| Formula | Space group | Case | experiment | Method | Remark | Result |
|---|---|---|---|---|---|---|
| CdZn2S2Te | Imm2 | - | - | HSE06@PBE | - | calculated smallest direct gap 1.366 eV |
| Y4Ni9Ga5 | #166 | - | - | PBE | - | lattice constant a 5.203 Å; lattice constant c 35.36 Å |
| ordered ZnSe0.5Te0.5 | #156 | at 8 GPa | - | PBEsol | without LO-TO splitting | highest zone-center phonon 256 cm⁻¹ |
| Li6Se2ClI | #123 | - | - | GW (G0W0 from PBE) | - | calculated band gap 5.1 eV |
| ScTaN2 | #194 | - | - | PBE | - | density of states within about 0.2 eV of the Fermi level 0.018 states/eV per atom |
| GaAlNP | #187 | - | - | RPBE | - | formation energy 0.0 eV per atom |
| ordered Ge0.5Sn2.5N4 | #6 | - | - | PBE | - | shortest distance from Ge to its first shell of neighbours 1.861 Å; longest distance from Ge to its first shell of neighbours 1.968 Å |
| ordered PdSe0.5Te0.5 | #187 | +1% biaxial strain parallel to (0001) | - | PBE | - | strain normal to the (0001) plane -1.018 % |
| Fe4CoNi3 | #139 | +3% uniaxial deformation along [001] | - | WC | - | calculated band gap 0.0 eV |
| ErScC4 | Pmmm | - | - | r²SCAN | - | density of states within about 0.2 eV of the Fermi level 0.428 states/eV per atom; spin polarisation near the Fermi level -43.54 %; largest spin moment on one atom 2.708 μB |
| HgZnSnS4 | #82 | - | - | PBEsol | - | calculated band gap 1.2 eV |
| ordered SnS0.5Se1.5 | #164 | - | - | PBE+D3(BJ) | - | volume 24 Å³ per atom |
| ordered NiGe0.25Si0.75 | #4 | at 6 GPa | - | r²SCAN | - | density of states within about 0.4 eV of the Fermi level 0.259 states/eV per atom |
| Cu7In3 | #5 | -2% uniaxial deformation along [010] | - | PBE | - | longest distance from In to its first shell of neighbours 2.974 Å |
| Bi2ScAlO6 | #187 | - | - | SevenNet-0 (machine-learned potential) | - | volume 14 Å³ per atom |
| OsSbS | #14 | +1.5% uniaxial deformation along [100] | unstrained OsSbS (arsenopyrite type, P21/c): density 10.35 g/cm³ (298 K, X-ray density) | PBEsol | - | lattice constant a 6.305 Å; lattice constant b 6.113 Å; lattice constant c 6.223 Å; density 10.29 g/cm³; mean distance to the nearest neighbour 2.432 Å; shortest distance from Os to its first shell of neighbours 2.338 Å |
| MnFeB8 | #10 | -1% uniaxial deformation along [001] | - | PET-OMat-S (machine-learned potential) | - | volume 7 Å³ per atom |
| TiTa | #221 | - | - | rev-vdW-DF2 | - | density of states within about 0.2 eV of the Fermi level 2.002 states/eV per atom; mean Fermi velocity 3.757 10⁵ m/s; energy relative to the P-6m2 structure -43.13 meV/atom |
| ordered In0.75Ga0.25P | #115 | +1.6% biaxial strain parallel to (001) | In0.75Ga0.25P (P63mc): band gap 1.6 eV (nanostructure, 10 K, photoluminescence assigned to band-to-band emission) | GW (G0W0 from PBE) | - | calculated band gap 0.9 eV |
| Y2HfGeO7 | #8 | at 2.5 GPa | - | PBE | - | calculated band gap 2.1 eV |
| rocksalt VC | - | - | - | PBE | - | density of states within about 0.2 eV of the Fermi level 0.572 states/eV per atom; mean Fermi velocity 4.625 10⁵ m/s |
| TaSi5C3Ge3 | Cm | - | - | r²SCAN | - | density 5.270 g/cm³; mean distance to the nearest neighbour 2.024 Å; lattice constant a 19.11 Å; lattice constant b 3.154 Å; lattice constant c 6.016 Å; β of the conventional cell 90.50 ° |
| BeZnSeTe | #156 | -1.5% biaxial strain parallel to (0001) | - | PBE | - | lattice constant a 3.962 Å; lattice constant c 6.656 Å; density 5.156 g/cm³; mean distance to the nearest neighbour 2.346 Å; shortest distance from Be to its first shell of neighbours 2.240 Å; longest distance from Be to its first shell of neighbours 2.441 Å |
| InGaTe3 | C2/m | - | - | PBEsol | - | calculated band gap 0.0 eV |
| B1 ScS | - | - | - | LDA | - | elastic constant C44 36.63 GPa; Poisson's ratio (Hill average) 0.275; longitudinal speed of sound in a polycrystal 7.265 km/s; transverse speed of sound in a polycrystal 4.045 km/s; elastic Debye temperature 525.0 K |
| LiBiTeO6 | #74 | - | - | r²SCAN | - | electron effective mass 0.37 electron masses |
| Sn4S2TeSe | #6 | at 3 GPa | - | HSE06 | - | calculated band gap 0.5 eV |
| 2H-WSe2 | - | -2.4% biaxial strain parallel to (0001) | - | GFN1-xTB (tight binding) | - | lowest optical phonon at the zone centre (negative if imaginary) 25.61 cm⁻¹ |
| ordered Cd0.25Zn0.75S | #156 | +2.4% uniaxial deformation along [0001] | - | Stillinger-Weber (force field) | - | energy relative to the unstrained cell 3.082 meV/atom; uniaxial stress, positive in tension 1.867 GPa |
| ordered Sc0.125Al0.875N | #8 | - | - | PBEsol | doubtful | hole mass (harmonic mean over directions) 0.781 m_e |
| ordered Al0.75Ga0.25Sb | #215 | - | - | PBE | - | volume 30 Å³ per atom |
| MnFeCo | P3m1 | +0.8% uniaxial strain along [11-20] | - | PBEsol | - | lattice constant a 2.421 Å; lattice constant c 5.943 Å; density 9.296 g/cm³; mean distance to the nearest neighbour 2.402 Å; shortest distance from Fe to its first shell of neighbours 2.392 Å; longest distance from Fe to its first shell of neighbours 2.456 Å |